KBa4Bi3O (I4/mcm): calculated and measured properties

Volume. Calculations give 37.68 Å³/atom with r2SCAN+D3(BJ)-ATM, 38.41 Å³/atom with r2SCAN meta-GGA, 38.96 Å³/atom with DFT (PBE), 38.36 Å³/atom with HSE06 hybrid DFT, 38.28 Å³/atom with r2SCANh, 37.47 Å³/atom with r2SCAN+rVV10 and 39.87 Å³/atom with SevenNet-0 (machine-learned potential). Experiment gives 37.22 Å³/atom (293 K, diffraction).

Lattice constant c. Calculations give 16.86 Å with r2SCAN meta-GGA and 16.93 Å with DFT (PBE). Experiment gives 16.664 Å (293 K, diffraction).

Lattice constant a. Calculations give 9.056 Å with r2SCAN meta-GGA and 9.102 Å with DFT (PBE). Experiment gives 8.967 Å (293 K, diffraction) and 8.968 Å (single crystal, single-crystal X-ray diffraction).